Calculated properties

r²SCAN run on KNaY2Zr2O8 (P-421m) finished: net magnetization = 0.00 μ_B/atom
r2SCAN+rVV10 run on GdFeSb17As5S36 (P1) (remark: the magnetic order is undecided) finished: maximum magnetic moment on an individual atom = 6.97 μ_B, magnetization = 0.02 T, energy change from FM to the most stable non-FM ordering = -5 meV per magnetic atom
GGA-PBEsol run on NaGaSi (P63/mmc) finished: density = 3.00 g/cm3
r²SCAN run on body-centered cubic Nb, (001) face finished: E_vac − E_F = 3.53 eV; vs experiment: work function 4.02 eV (bcc, single crystal, (001) face)
r²SCAN run on hexagonal PtIn (P63/mmc) finished: volume per atom = 20.3 Å³/atom
the study of doping limits (r2SCAN, against HSE06's band edges) run on orthorhombic Mg15CdO16 (Cmmm) finished: n-type doping limit below the conduction band minimum = 2.02 eV, p-type doping limit relative to the valence band maximum = 0.48 eV
r²SCAN run on orthorhombic SrW4Re2N9 (Amm2), He interstitial defect finished: binding energy of a single interstitial He atom = -0.24 eV, ΔV_rel(He_i) = 1.4 Å^3, change in total cell magnetisation on addition of one helium atom = 0.00 μ_B
derived from HSE06, and from the study of a defect (r2SCAN, against HSE06's band edges) run on Sb2SiO5 (Cmc21), Sn on Sb's site finished: depth of the dopant acceptor level from the nearest band edge = 1.76 eV
r²SCAN run on BaB6C15N3 (R32) finished: K_0 = 87 GPa
HSE run on ZrSe2 (Fd-3m) finished: computed direct band gap = 0.66 eV, computed band gap with SOC = 0.48 eV, density = 5.19 g/cm3, decomposition energy (negative if stable) = 14 meV atom⁻¹; vs experiment: ZrSe2 (P-3m1): smallest direct gap 1.61 eV, optical gap 1.2 eV (nominal composition, actually Se-deficient, optical measurements), density 5.47 g/cm³
r²SCAN run on hexagonal Ni3Pt6InSn2Sb6 (P-62m) finished: shear elastic modulus = 45 GPa, E-modulus = 121 GPa
r²SCAN run on monoclinic Ge2Ta2O9 (C2/c) finished: net magnetization = 0.00 μ_B/atom